Simulation summary

Li2MnF6 (P-3m1), +2% biaxial strain in the (0001) plane by DFT-PBEsol -> average volume per atom 10 A^3/atom; vs experiment: unstrained Li2MnF6 (P-3m1): volume = 10.44 Å³/atom (diffraction)
Rb2DyCuCl6 (No. 225) by DFT-PBEsol -> average volume per atom 26 A^3/atom
HfW2Mo3N6 (No. 164), biaxially strained by +0.75% in the (11-20) plane by PET-OMAD-S (machine-learned potential) -> average volume per atom 10 A^3/atom
ZrSnSe4 (No. 74) by DFT-PBEsol -> average volume per atom 27 A^3/atom
TaNbRu5Co (No. 71) by MACE-MPA-0 (machine-learned potential) -> average volume per atom 15 A^3/atom
ordered TiNbSi1.25Ge0.75 (No. 6), uniaxially strained by -1.5% along [100] by DFT-PBEsol -> average volume per atom 15 A^3/atom
KNa3Ga6 (I4mm), -1.5% biaxial strain in the (001) plane by PET-MAD-S 1.6 (machine-learned potential) -> average volume per atom 24 A^3/atom
Cd7HgS8 (Cm) by Stillinger-Weber (force field) -> average volume per atom 25 A^3/atom